Calculated properties

CaFe₁₁O₁₆ [P4̄m2] / DFT-HSE06 / calculated electronic band gap 1.19 eV
RbBaGaBi2 [Cmc21] / DFT-r2SCAN / magnetic moment per atom 0.00 μB/atom
CePt₂B [P6₂22] / DFT-PBE / cell volume per atom 17.3 Å3/atom [experiment: volume = 17.15 Å³/atom (diffraction)]
CoRuP [Pnma], double counting: fixed, kelvin: 600 / PBEsol+DMFT at 600 K with a fixed double counting / share of the density of states projected onto magnetic ions at the poorer gap edge in dynamical mean-field theory (0 if there is no gap or a wide band sets it) 0.0 %
K2MnVO4 [Pc] / r2SCAN+U / maximum on-site magnetic moment 3.95 μ_B / spontaneous magnetization 0.00 T / energy of the lowest non-ferromagnetic order relative to the ferromagnetic state -15 meV per magnetic atom
CuNi₂O₃ [I4/mmm] / DFT-r2SCAN / ρ 6.98 g/cc / ΔE vs. competing phases 80 meV atom⁻¹ / cohesive energy E_c 4.57 eV/atom / density of states at the Fermi level 0.44 per eV per atom
VOF [P21/c] / r2SCAN+rVV10 / ρ 4.77 g/cc / ΔE vs. competing phases 32 meV atom⁻¹ / cohesive energy E_c 5.86 eV/atom [experiment: VOF (rutile, P42/mnm): density = 4.46 g/cm³ (directly observed density)]
CsMnTe₂ [C2/c] / DFT-PBE / E_form -0.56 eV/atom
Mg₃CoO₄ [Pm3̄m] / r2SCAN+U / cell volume per atom 9.4 Å3/atom
hexagonal zirconium(II) oxide / DFT-r2SCAN / magnetic moment per atom 0.00 μB/atom
Li₃PrBi₂ [P3̄m1] / DFT-PBE / cell volume per atom 24.1 Å3/atom [experiment: volume = 23.38 Å³/atom (200 K, diffraction)]
K₂TlBi [P6₃mc] / DFT-PBE / calculated electronic band gap 0.00 eV
Li₆CoCl₈ [Fm3̄m] / a test of r2SCAN+U's magnetic order (no splitting calculated) / HSE06 mean altermagnetic band splitting 0.000 eV
NiPdS₂ [P4̄m2] / DFT-r2SCAN / bulk elastic modulus 112 GPa
ScVCo₄Be₂ [R3̄m] / DFT-PBE / E_form -0.27 eV/atom
ZnMnO₂ [I4̄2d] / r2SCAN+U / cell volume per atom 12.5 Å3/atom
MnScF₆ [C2/m] / DFT-HSE06 / E_g^HSE06 3.12 eV
NaLiZn₂N₂ [P4̄m2] / DFT-r2SCAN / ρ 4.79 g/cc / cohesive energy E_c 2.61 eV/atom
KScCl₃ [Pnma] / DFT-r2SCAN / maximum spin polarization of the current over all directions 0.0 % / maximal altermagnetic spin-splitting energy 0.00 eV / avg. altermagnetic splitting ΔE_avg 0.000 eV / altermagnetic (AM) stabilisation energy ΔE = min(E_non-AM) − min(E_AM) -1.0 meV per magnetic atom
Ba3CaNd2Zn12 [Imm2] / DFT-r2SCAN / ρ 5.76 g/cc / ΔE vs. competing phases 7 meV atom⁻¹ / density of states at the Fermi level 0.78 per eV per atom
CsFeMo2O8 [P-3m1] / r2SCAN+U / cell volume per atom 19.0 Å3/atom
RuV(BO₃)₂ [R3̄], start: HSE06 / G₀W₀@HSE06 / HSE06+G0W0 band gap 2.67 eV / minimum direct quasiparticle gap within a single spin channel (G_0W_0, HSE06 starting point) 2.75 eV / energy separation between spin-up and spin-down conduction band minima from one-shot GW on HSE06 1.41 eV / VBM spin splitting (G0W0, HSE06 starting point) 0.51 eV
KCoO₂ [Pna2₁] / DFT-r2SCAN / cell volume per atom 15.1 Å3/atom [experiment: KCoO2 (P4/nmm): volume = 14.36 Å³/atom (diffraction)]
Co₂NiPd [P4/nmm] / DFT-r2SCAN / magnetic moment per atom 1.22 μB/atom